Simulation summary

CrAu5 (Cmmm), -2.25% biaxial strain in the (001) plane by HSEsol → volume 16.5 Å³/atom
trigonal CaAl2C2 (P-3m1), P = 8 GPa by DFT (r2SCAN) (remark: without LO-TO splitting) → highest zone-center phonon 643 cm-1
hexagonal HgO, (11-20) plane strained biaxially by +1.5% by BLYP+D3(BJ) (remark: without LO-TO splitting) → highest zone-center phonon 556 cm-1
monoclinic Ca2Ti2SnSiO10 (C2), (010) plane strained biaxially by +2.25% by HSE06+BSE → binding energy of the lowest direct exciton 0.901 eV, energy of the lowest bright exciton 3.584 eV, refractive index at 589 nm with excitons 2.209
KNaHgTe2 (I-4m2) by vdW-DF3-opt1 → bulk modulus 21 GPa
thortveitite (Sc2Si2O7) (C2/m), +1% uniaxial deformation along [001] by rigid-ion Morse (force field) → energy relative to the unstrained cell 0.712 meV/atom, uniaxial stress, positive in tension 1.948 GPa
Hf2Mn3Fe (R-3m), +2% uniaxial strain along [0001], other dimensions held by optB86b-vdW → magnetic moment 0.52 μB/atom
cubic TiRuTe (F-43m), cell parameters taken from ZrRuTe by GW (G0W0@PBEsol) → calculated smallest direct gap 0.517 eV
orthorhombic IrCuAl2 (Cmme) by DFT-LDA → formation energy -0.70 eV/atom
monoclinic Cs2Na3LiSbAs (Pm) by DFT (r2SCAN) → calculated smallest direct gap 0.811 eV
K5AuCl4 (C2/m) by GW (G0W0@HSE06) → calculated smallest direct gap 6.119 eV
monoclinic Rb2PdCd2Cl8 (C2/m) by WC → calculated band gap 1.76 eV
Zr4SnGe (Imma) by DFT-LDA (remark: doubtful: it includes the strain energy of another functional's geometry) → formation energy -0.61 eV/atom
Cd3Sn2Se2Te3 (R3m) by MACE-MPA-0 (machine-learned potential) (remark: without LO-TO splitting) → highest zone-center phonon 135 cm-1
SnGeO4 (Cmmm) by DFT (r2SCAN) → lattice constant a 6.437 Å, lattice constant b 6.551 Å, lattice constant c 3.050 Å, density 6.593 g/cm³, mean distance to the nearest neighbour 1.924 Å, shortest distance from Ge to its first shell of neighbours 1.876 Å
hexagonal SnCdSeTe (P6_3mc) by M06-SX → calculated band gap 0.93 eV
orthorhombic KInSe (Cmcm) by DFT (r2SCAN) (remark: doubtful) → volume 29.1 Å³/atom
trigonal Al3NPAs (P3m1), +2% uniaxial deformation along [1-100] by DFT (r2SCAN) → lattice constant a 3.709 Å, lattice constant c 18.14 Å, density 3.135 g/cm³, mean distance to the nearest neighbour 2.143 Å, shortest distance from N to its first shell of neighbours 1.885 Å, longest distance from N to its first shell of neighbours 1.886 Å
tetragonal Ag9Au (P4/mmm) by GFN1-xTB (tight binding) → lowest optical phonon at the zone centre (negative if imaginary) 25.59 cm⁻¹
monoclinic Ga2In2As2PSb (P2) by DFT (r2SCAN) → density 5.288 g/cm³, mean distance to the nearest neighbour 2.509 Å, lattice constant a 5.930 Å, lattice constant b 5.989 Å, lattice constant c 5.938 Å, β of the conventional cell 90.42 °
tetragonal Li2ScGaSe4 (I-4) by DFT (PBEsol) → static dielectric constant 8.6
monoclinic Cs2BaCaZnSe4 (Cm), (010) plane strained biaxially by +2% by PET-OMAD-S (machine-learned potential) → volume 36.1 Å³/atom
cubic ordered In0.75Al0.25N (P-43m), (001) plane strained biaxially by +1% by PBEsol on HSE06 bands+SOC → electron mobility at 300 K (mean over directions) 1759 cm²/(V s), electron mobility at 300 K (in the strained plane, on average) 1757 cm²/(V s), electron mobility at 300 K (normal to the strained plane) 1763 cm²/(V s), hole mobility at 300 K (mean over directions) 19.90 cm²/(V s), hole mobility at 300 K (in the strained plane, on average) 19.38 cm²/(V s), hole mobility at 300 K (normal to the strained plane) 20.94 cm²/(V s) [expt.: In0.75Al0.25N (alloy, P63mc): electron mobility = 2 cm²/(V s) (film, 8e+19 carriers per cm³, RF reactive magnetron sputtered near 300 °C)]
hexagonal ZrPtGe (P6_3mc) by DFT (PBEsol) → density of states within about 0.2 eV of the Fermi level 0.264 states/eV per atom, energy relative to the F-43m structure 28.67 meV/atom
monoclinic NaLiRb2S2 (C2) by PET-OMAD-S (machine-learned potential) (remark: without LO-TO splitting) → highest zone-center phonon 551 cm-1
hexagonal WSi2 (P6_222) by r2SCAN+D3(BJ) → volume 13.2 Å³/atom [expt.: WSi2 (I4/mmm): volume = 13.48 Å³/atom (diffraction)]
AgLaRu2Ge2 (P4mm) by hybrid DFT (HSE06) → formation energy -0.56 eV/atom
rhombohedral HgInPTe (R3m), (10-10) plane strained biaxially by +1.5% by DFT (r2SCAN) → lattice constant c 22.42 Å, density 6.431 g/cm³, mean distance to the nearest neighbour 2.614 Å, shortest distance from P to its first shell of neighbours 2.498 Å, longest distance from P to its first shell of neighbours 2.629 Å, strain normal to the (10-10) plane -1.293 %
orthorhombic InB4N5 (Imm2), P = 1.5 GPa by DFT (PBEsol) → volume 7.3 Å³/atom
tetragonal Nb4Ru (I4/m) by PET-MAD-S 1.6 (machine-learned potential) → bulk modulus 143 GPa
orthorhombic CoAu2CuSn2 (Immm), +1.5% [100] uniaxial strain, lateral dimensions fixed by hybrid DFT (HSE06) (remark: not the ground state) → calculated band gap 0.00 eV
Zr2Sn2PtS10 (P-3m1), at 0.5 GPa by vdW-DF-cx → calculated smallest direct gap 1.092 eV